Computed values

When L12 Pd3Sn (Pm-3m) is calculated with PBEsol, the volume is 15.7 Å³/atom. Measurements on Pd3Sn (Pm-3m) find a volume of 15.61 Å³/atom (diffraction).